r2SCAN+U run on MoCa2O4 (#12), element: Li finished: maximum strain on full Li insertion = 2.4 %, average voltage V_ave on Li uptake = 1.70 V, interstitial lithium storage capacity = 108 mAh/g
HSE06 run on Pb2GeSiO6 (#31) finished: computed smallest direct band-gap energy Eg,dir = 4.53 eV
HSE06 run on CsI4 (P21/c) finished: computed E_gap = 2.5 eV
GW (G0W0@r2SCAN) run on LuLaTe3 (#63), start: r²SCAN finished: computed E_gap = 1.1 eV
HSE06 run on Ta2FeSe6 (#162) finished: computed smallest direct band-gap energy Eg,dir = 0.51 eV
r2SCAN+rVV10 run on Ni2CuZn (I4/mmm) finished: calculated density = 9.23 g/cm^3, E_hull (compound itself excluded from the hull) = 24 meV atom⁻¹, crystal binding energy relative to isolated atoms = 4.01 eV atom⁻¹, DOS at the Fermi level = 0.51 per eV per atom
r²SCAN run on PbIn3Sc4 (#229) finished: ΔHf = -0.4 eV atom⁻¹
r2SCAN+rVV10 run on Sr2NBr (#166) finished: volume = 24 A^3/atom [observed: volume = 24.37 Å³/atom (diffraction)]
PBE run on Ta3Fe2Si3C (P63/mcm) finished: ΔHf = -0.5 eV atom⁻¹
r²SCAN run on Au2HgIn3 (Pn-3m) finished: ΔHf = -0.2 eV atom⁻¹
an optimally tuned hybrid (PBE-based, with a spin-orbit correction) run on SrB2O3F2 (#157) finished: computed direct–fundamental bandgap difference (optimally tuned hybrid functional) = 0.15 eV
r²SCAN run on CaGdAu2 (Fm-3m) finished: magnetic moment per atom = 0.0 μB/atom
r2SCAN+U run on TbMnCrO6 (Cmcm) finished: calculated density = 5.97 g/cm^3, E_hull (compound itself excluded from the hull) = 159 meV atom⁻¹
r2SCAN+U run on Rb2Y2FeO5 (P1) finished: volume = 16 A^3/atom
PBE run on CdCuF4 (#140) finished: calculated density = 5.41 g/cm^3, E_hull (compound itself excluded from the hull) = -2 meV atom⁻¹, crystal binding energy relative to isolated atoms = 3.33 eV atom⁻¹
r²SCAN run on Mn6CoB6 (Cmmm) finished: volume = 9 A^3/atom